First-principles data

crystal & space group & case & method & S-wave velocity of the polycrystalline material [km/s] & elastic-constant Debye temperature T$_D$ [K] & observed \\
\hline
alpha-GeTe & R3m & +1.5% biaxial strain in the (0001) plane & GGA-PBEsol & 2.056 & 227.3 & unstrained GeTe (R3m): Debye temperature 166 K (calorimetric, from liquid-helium-range heat capacity); unstrained GeTe (rhombohedral, R3m): transverse speed of sound 1.959 km/s (ceramic, 300 K, ultrasonic flaw detector) \\
As2 B3 Sb1 & P3m1 & - & GGA-PBEsol & 4.404 & 584.8 & - \\
Ga2 P1 Sb1 & P-4m2 & - & GGA-PBEsol & 2.760 & 316.1 & - \\
wurtzite BeO & P63mc & -0.5% biaxial strain in the (0001) plane & GGA-PBEsol & 7.155 & 1242 & unstrained BeO (P63mc): transverse speed of sound 7.11 km/s (isotropic average), Debye temperature 1173 K (approximate) \\
B1 In3 N4 & P-43m & - & GGA-PBEsol & 3.405 & 489.1 & - \\
B6 Ti2 Zr1 & R-3m & - & PET-OMAD-S (machine-learned potential) & 6.578 & 1031 & - \\
Zr3TiN4 & Pm-3m & - & PET-OMAD-S (machine-learned potential) & 4.409 & 651.4 & - \\
Br1 I3 Li4 & Pm-3m & - & DFT-LDA & 2.015 & 233.2 & - \\